{"compound": "Co1 Cu1 Sb6", "space_group": "Pmn2₁", "method": "LDA", "mean atomic volume [Å³/atom]": 22.9}
{"compound": "ordered Ba₀.₇₅Ca₀.₂₅H₂", "space_group": "Pm3̄m", "method": "PBE", "remark": "doubtful", "static dielectric constant ε0": 12.2}
{"compound": "PbTiO₃ (lead titanate)", "space_group": "R3m", "method": "PBE", "remark": "doubtful: the cell is unstable against strain in DFT", "elastic stiffness coefficient c11 [GPa]": 223.1, "elastic stiffness coefficient c12 [GPa]": 77.00, "elastic stiffness coefficient c13 [GPa]": 36.45, "elastic stiffness coefficient c33 [GPa]": 159.5, "elastic stiffness coefficient c44 [GPa]": -41.34}
{"compound": "C1 N1 Ti2 V2", "space_group": "C2/m", "system": "(001) in-plane biaxial strain of +1%", "method": "LDA", "electronic density of states near the Fermi level (within about 0.4 eV) [states/eV per atom]": 0.664}
{"compound": "ordered Al₀.₇₅Ga₀.₂₅P", "space_group": "P4̄3m", "system": "(111) in-plane biaxial strain of +1.6%, no out-of-plane cell relaxation", "method": "PBE", "calculated Eg (direct) [eV]": 1.564}
{"compound": "monoclinic zirconia", "space_group": "P2₁/c", "system": "at p = 7.5 GPa", "method": "PW91", "mean atomic volume [Å³/atom]": 11.5, "lab value": "ZrO2 (P21/c) at ambient pressure: volume 11.70 Å³/atom (diffraction)"}
{"compound": "ordered GeSe₀.₅Te₀.₅", "space_group": "P4/mmm", "method": "PET-MAD-S 1.6 (machine-learned potential)", "elastic stiffness coefficient c44 [GPa]": 23.30, "ν_VRH": 0.227, "longitudinal acoustic velocity (polycrystalline average) [km/s]": 4.218, "aggregate shear-wave velocity VS [km/s]": 2.508, "θD from elastic constants [K]": 284.2}
{"compound": "Ge1 Hf5 N8", "space_group": "F4̄3m", "method": "PBEsol", "formation energy from the elements [eV per atom]": -1.48}
{"compound": "ordered W₀.₅Mo₀.₅S₂", "space_group": "C2/m", "system": "at p = 1.5 GPa", "method": "PBE+D3(BJ)", "first-shell W bond distance (max.) [Å]": 2.400, "dilatation ΔV/V [%]": -2.611}
{"compound": "Li2PtF6", "space_group": "P42/mnm", "system": "+1% biaxial strain in the (001) plane", "method": "HSE06@PBE", "calculated Eg (direct) [eV]": 4.729}
{"compound": "InAuS3", "space_group": "Cc", "system": "+1.5% biaxial strain in the (001) plane, other dimensions held", "method": "HSE06@PBE", "calculated band gap [eV]": 2.03}
{"compound": "Pb1 S1 Sn1 Te1", "space_group": "Pmm2", "system": "(001) in-plane biaxial strain of -1%", "method": "LDA", "mean atomic volume [Å³/atom]": 28.8}
{"compound": "Hf2Zr2NbC3N2", "space_group": "Imm2", "system": "-4.5% biaxial strain in the (100) plane", "method": "TPSS", "calculated band gap [eV]": 0.00}
{"compound": "Ag1 Co1 Cu2", "space_group": "P6/mmm", "method": "MACE-MPA-0 (machine-learned potential)", "isotropic shear modulus μ (Hill approximation) [GPa]": 34.37, "Hill Young's modulus EH [GPa]": 91.24, "elastic stiffness coefficient c11 [GPa]": 158.4, "elastic stiffness coefficient c12 [GPa]": 87.93, "elastic stiffness coefficient c13 [GPa]": 44.76, "elastic stiffness coefficient c33 [GPa]": 134.4}
{"compound": "O6 Ru1 Sr2 Ti1", "space_group": "P4/mmm", "method": "PBE", "remark": "doubtful: it includes the strain energy of another functional's geometry", "formation energy from the elements [eV per atom]": -2.44}
{"compound": "Mo1 O8 Ta1 V1", "space_group": "Cm", "system": "(100) in-plane biaxial strain of -1.5%", "method": "r2SCAN", "lattice constant a [Å]": 20.14, "lattice parameter b [Å]": 3.686, "c-axis length [Å]": 3.884, "calculated density [g/cc]": 5.251, "average nearest-neighbor distance [Å]": 1.787, "shortest Mo–X distance (X in the first shell) [Å]": 1.716}